According to AM05, Cu2ZnGeS4 [Ama2] (-1.5% biaxial strain in the (100) plane) has a density of states N(E) averaged over approximately E_F ± 0.4 eV of 0.327 states/eV per atom.
According to r²SCAN, Ru₃NiGa₂ [P3̄m1, trigonal] has an atomic volume of 13 Å^3/atom.
According to rSCAN, NaAgMnH₆ [F4̄3m, cubic] has an electron band mass of 1.15 m0.
According to TASK, FrCrTe₂ [R3̄m, rhombohedral] has a largest local spin magnetic moment μ_spin of 3.756 Bohr magnetons.
At the r²SCAN level, Cd2Zn5Te7 [R3m] (+0.5% biaxial strain in the (0001) plane) shows a lattice constant a of 4.425 Å, a lattice parameter c of 75.81 Å, a calculated density of 5.600 g/cm³, a mean nearest-neighbour distance of 2.672 Å, a minimum distance from Te to its nearest neighbors of 2.642 Å and a distance from Te to its farthest first-shell neighbor of 2.823 Å.
According to r²SCAN, Gd₃O [P6₃22, hexagonal] (remark: without LO-TO splitting) has a highest phonon wavenumber at q = 0 (without LO–TO splitting) of 293 1/cm.
According to r²SCAN, eta-AuSn₄ [Ccce, orthorhombic] (uniaxial strain ∥ [100]: +1.2%) has a density of states N(E) averaged over approximately E_F ± 0.2 eV of 0.412 states/eV per atom and a uniaxial tensile stress (negative in compression) of 0.684 GPa.
According to PBEsol, PtAg [R3̄m, rhombohedral] (+1% biaxial strain parallel to (0001)) has a density of states N(E) averaged over approximately E_F ± 0.2 eV of 0.760 states/eV per atom, an average electron speed at the Fermi level of 4.757 10⁵ m/s, a strain energy E_s of 3.264 meV atom⁻¹ and a half-trace of the in-plane stress tensor (compression negative) of 3.275 GPa.
According to HSE06, BaSrNi2Zn2Ge4 [C222] (at 12 GPa) has a density of states N(E) averaged over approximately E_F ± 0.2 eV of 0.342 states/eV per atom.
At the vdW-DF-C09 level, LaCrO₃ (lanthanum chromite) [Imma, orthorhombic] shows a magnetic moment per atom of 0.0 μ_B/atom.
At the r²SCAN+rVV10 level, C₅Cl₈F₄N₂O [C2/c, monoclinic] shows a lowest optical phonon frequency at Γ (imaginary shown as negative) of -32.85 1/cm.
According to MACE-MPA-0 (machine-learned potential), tetragonal pentamolybdenum trisilicide (at p = 4 GPa) has an atomic volume of 14 Å^3/atom. In the lab, Mo5Si3 (I4/mcm) at ambient pressure shows a volume of 14.17 Å³/atom (diffraction).
At the PET-MAD-S 1.6 (machine-learned potential) level, BaZnO₂ (barium zincate) [P3₁21, trigonal] (-2.4% biaxial strain parallel to (101̄0)) shows a strain energy E_s of 7.655 meV atom⁻¹ and a half-trace of the in-plane stress tensor (compression negative) of -3.071 GPa.
At the r²SCAN+rVV10 level, MnTe2 [R-3m] shows a magnetic moment per atom of 1.0 μ_B/atom.
At the r²SCAN+D3(BJ) level, V₃ZrS₈ [R3̄m, rhombohedral] shows a formation energy per atom of -1.2 eV per atom.
According to PET-OMAD-S (machine-learned potential), Ag₁₂In₃Bi [Im3̄m, cubic] (uniaxial strain ∥ [001]: -2.4%) has an atomic volume of 18 Å^3/atom.